Crystal  Symmetry  Functional  Atomic volume [Å^3/atom]  expt.
CaLa5  C2/m  DFT (r2SCAN)  37.8  -
AgGa2AsS2  P-4m2  hybrid DFT (HSE06)  22.2  -
tetragonal KMgSb  P4/nmm  r2SCAN+rVV10  31.4  volume = 31.65 Å³/atom (diffraction)
tetragonal Rb2TiAl2P4  P4_2/mcm  r2SCAN+rVV10  25.1  -
cubic CsRbAu2  Fm-3m  DFT (r2SCAN)  37.2  -
La2YO4  Fd-3m  DFT (r2SCAN)  18.0  -
V4W5O25  I-4  r2SCAN+U  12.5  -
Sc2ZnGa3Al9Si  Pmmm  DFT (r2SCAN)  16.3  -
hexagonal Cs6GaSb3  P6_3/mmc  HSE06+D3  41.5  Cs6GaSb3 (P21/m): volume = 44.01 Å³/atom (diffraction)
Tl2LaBr5  Pnma  r2SCAN+rVV10  32.0  -
Be2SiP2Se  I-4m2  DFT (r2SCAN)  16.8  -
Y3SbO3  Pnma  DFT (r2SCAN)  18.6  -
TcAlGe  I4mm  DFT (r2SCAN)  14.1  -
orthorhombic CsAl(CN2)2  Fdd2  DFT (r2SCAN)  20.5  -
hexagonal Tb2MgNi6Al9  P6/mmm  DFT (r2SCAN)  15.3  -
B4ON3F  Cm  r2SCAN+rVV10  9.6  -
orthorhombic LaAsS  Pnma  r2SCANh  24.0  -
tetragonal V2Mn5Co2Ga3  I4mm  DFT (r2SCAN)  13.0  -
hexagonal MoRe3Os4  P-6m2  DFT (r2SCAN)  14.4  -
NbVO2  R-3m  DFT (r2SCAN)  11.3  -
Tl4Ge7S3  P-3m1  r2SCAN+rVV10  26.1  -
trigonal Y4Si12O5  P-3m1  DFT (r2SCAN)  17.6  -
PaAu2Sn  P63/mmc  DFT (r2SCAN)  22.5  -
rhombohedral SrLa2C6  R-3m  DFT (r2SCAN)  17.1  -
InWO4  Cmmm  r2SCAN+U  12.1  -
Al4GeSiAs4  R3m  hybrid DFT (HSE06)  22.7  -
tetragonal V3Co2PN  P4/mmm  DFT (r2SCAN)  11.1  -
rhombohedral TmCuZnS3  R3m  r2SCAN+rVV10  19.4  -
orthorhombic ZrW2N4  Pbcn  DFT (r2SCAN)  11.4  -
RuRhAl5Si  P-6m2  DFT (r2SCAN)  14.9  -
hexagonal V2WC3  P6_3/mmc  DFT (r2SCAN)  9.5  -
tetragonal BaY2Au2ZnSb4  I-42d  DFT (r2SCAN)  26.1  -